Computed values

triclinic ordered Ba0.5Sr0.5Zn0.5Cd1.5AlSi (space group P1, no. 1) was studied in r2SCAN, where its theoretical electronic band gap equals 0.00 eV. Within HSE06, ZrAu6Al (space group P4/mmm) is found to have a theoretical electronic band gap of 0.00 eV. Within HSE06, NbVRu2 (space group P4/mmm) is found to have a theoretical electronic band gap of 0.00 eV. FrNa4Br5 (space group Immm) was studied in HSE06, where its theoretical electronic band gap equals 4.81 eV. orthorhombic CsH2I (space group Pmmn, no. 59) (+2.4% biaxial strain parallel to (001)) was studied in GW (G0W0@LDA), where its theoretical electronic band gap equals 6.48 eV. tetragonal B3N2P (space group I-4m2, no. 119) (+1.5% biaxial strain parallel to (110)) was studied in HSE06, where its theoretical electronic band gap equals 2.09 eV. Within HSE06, cubic Mg2C (space group Fm-3m, no. 225) is found to have a theoretical electronic band gap of 1.40 eV. Within HSEsol, monoclinic ordered BiSI0.5Cl0.5 (space group Pm, no. 6) is found to have a theoretical electronic band gap of 2.22 eV. Within optB88-vdW, tetragonal NiCoS2 (space group P-4m2, no. 115) (+1% [100] uniaxial strain) is found to have a theoretical electronic band gap of 0.00 eV. TiPtPdZn (space group I-4m2) was studied in HSE06, where its theoretical electronic band gap equals 0.00 eV. tetragonal AlB4N5 (space group I-4m2, no. 119) (at p = 7.5 GPa) was studied in r2SCAN50, where its theoretical electronic band gap equals 7.65 eV. Within HSE06, cubic SrAu2 (space group Fd-3m, no. 227) (lattice parameters set to SrPd2 values) is found to have a theoretical electronic band gap of 0.00 eV. Within BLYP, tetragonal Li2SrSnSe4 (space group I-42m, no. 121) is found to have a theoretical electronic band gap of 1.47 eV. Within PBEsol, tetragonal LiLuOS (space group P4/nmm, no. 129) (lattice parameters set to LiLaOS values) is found to have a theoretical electronic band gap of 2.52 eV. Within DD-r2SCANH, Sc4TiO8 (space group C2/m) (+0.75% biaxial strain in the (010) plane) is found to have a theoretical electronic band gap of 5.23 eV. Within MGGAC, cubic KTaO3 (+0.5% [110] uniaxial strain) is found to have a theoretical electronic band gap of 2.72 eV. In experiments on unstrained KTaO3 (perovskite, Pm-3m), the band gap is 3.5 eV (approximate). akimotoite (MgSiO3) (space group R-3, no. 148) (+1.5% [1-100] uniaxial strain) was studied in M06, where its theoretical electronic band gap equals 9.03 eV. As measured, unstrained MgSiO3 (enstatite, Pbca) has a band gap of 8.8 eV (300 K, normal-incidence specular reflectance). rhombohedral BaPtAl2 (space group R3m, no. 160) was studied in HSE06, where its theoretical electronic band gap equals 0.00 eV. tetragonal AlBAs2 (space group P-4m2, no. 115) (+1.6% [001] uniaxial strain) was studied in TPSSh, where its theoretical electronic band gap equals 1.17 eV. Within PBEsol, AgZrZnSn (space group Pmmm) is found to have a theoretical electronic band gap of 0.00 eV. Within DD-r2SCANH, trigonal AlBN2 (space group P3m1, no. 156) (at p = 10 GPa) is found to have a theoretical electronic band gap of 6.36 eV. tetragonal Ba3Sc2Cu2O5S2 (space group I4/mmm, no. 139) was studied in evGW@r2SCAN, where its theoretical electronic band gap equals 3.18 eV. When it is measured, the band gap is 3.27 eV (powder, diffuse reflectance). Within LAK, HfV2Al4 (space group I4/mmm) is found to have a theoretical electronic band gap of 0.00 eV. Within HSE06, YAgSn2S4 (space group P2/m) (-2% uniaxial strain along [001]) is found to have a theoretical electronic band gap of 0.97 eV.